Calculated properties

Q: What does WC give for the (001) surface plane of SrPtIn2 intermetallic [Cmcm] (11.8 Å thick) (remark: doubtful)?
A: The density of states within about 0.2 eV of the Fermi level is 0.520 states/eV per atom.

Task: estimate the PBEsol+D3(BJ) result for the (100) surface plane of Ga2AlAs3 (gallium aluminum arsenide) [Imm2] (4.1 Å thick) (remark: doubtful: it includes the strain energy of another functional's geometry).
Answer: surface energy 0.85 J/m2

Task: estimate the DFT-LDA result for the Cd_{Cr}^{0} defect in spinel cadmium chromium selenide [Fd-3m] (28 atoms per supercell, pure elements as reference) (remark: doubtful: it includes the strain energy of another functional's geometry).
Answer: formation energy 0.84 eV

Task: estimate the DFT (PBEsol) result for TiMoCo2Si2 (titanium molybdenum cobalt silicide) [Pmc21] (remark: doubtful).
Answer: shear modulus (Hill average) 125.6 GPa, Young's modulus (Hill average) 319.0 GPa, Poisson's ratio (Hill average) 0.270, longitudinal speed of sound in a polycrystal 7.493 km/s, transverse speed of sound in a polycrystal 4.204 km/s and elastic Debye temperature 602.1 K

Q: What does DFT (PBE) give for TiSn3S8 (titanium tin sulfide) [R-3m]?
A: The theoretical widest gap near the Fermi level is 0.426 eV and the theoretical gap between filled and empty levels is 0.426 eV.

Q: What does DFT (PBE) give for the (11-20) surface plane of Ga2Al3P4As [R3m] (3.9 Å thick)?
A: The surface energy is 0.61 J/m2.

Task: estimate the DFT (PBE) result for the Au_{Ru} defect in RuCoNi intermetallic [P3m1] (x_Au = 25%).
Answer: lattice constant a 2.625 Å, lattice constant c 6.257 Å, mean distance from the doped site to its 12 nearest neighbours 2.647 Å and change in volume per atom 3.350 %

Q: What does DFT (r2SCAN) give for NbPt2 [Immm]?
A: The density of states within about 0.2 eV of the Fermi level is 0.512 states/eV per atom and the mean Fermi velocity is 6.569 10⁵ m/s.

Q: What does DFT-LDA give for the (010) surface of W2Mo [Fmmm] (6.7 Å film) (remark: doubtful: it includes the strain energy of another functional's geometry)?
A: The surface energy is 3.75 J/m2.

In the lab, bulk In (phase not stated) shows a band gap of 0 eV (a metal, no gap).
Q: What does DFT (PBEsol) give for the (111) surface plane of bcc indium (9.9 Å thick)?
A: The theoretical band gap is 0.00 eV.

Task: estimate the GW (G0W0 from PBE) result for AlIn3N4 [P-43m].
Answer: theoretical band gap 1.11 eV

Measurements on SiC (F-43m) find a = 4.359 Å (3C, 300 K) and a density of 3.2 g/cm³ (cubic, 298 K).
Task: estimate the DFT (PBE) result for zinc-blende silicon carbide.
Answer: lattice constant a 4.386 Å, density 3.156 g/cm³, mean distance to the nearest neighbour 1.899 Å and mean distance from Si to its 4 nearest neighbours 1.899 Å

Q: What does DFT (PBE) give for YInScAlO6 [R3] (remark: doubtful: it includes the strain energy of another functional's geometry)?
A: The formation energy is -2.85 eV/atom.

Q: What does DFT (PBE) give for Ga substituting for Pb (8-fold site) in shandite-type Ni3Pb2Se2 [R-3m] (25% Ga) (remark: doubtful)?
A: The density of states within about 0.4 eV of the Fermi level is 0.565 states/eV per atom, the net spin moment of the cell is 0.016 μB and the largest spin moment on one atom is 0.004 μB.

Measurements on bulk SrSi2 (P4132) find a band gap of 0.04 eV (infrared optical conductivity).
Task: estimate the hybrid DFT (HSE06) result for the (001) surface plane of strontium disilicide (SrSi2) [P4332] (8.2 Å thick).
Answer: theoretical band gap 0.00 eV

When CoSi (P213) is measured, the formation enthalpy is -24 kcal/mol (FeSi type).
Task: estimate the DFT (PBE) result for B20 cobalt monosilicide [P213].
Answer: formation energy -0.58 eV/atom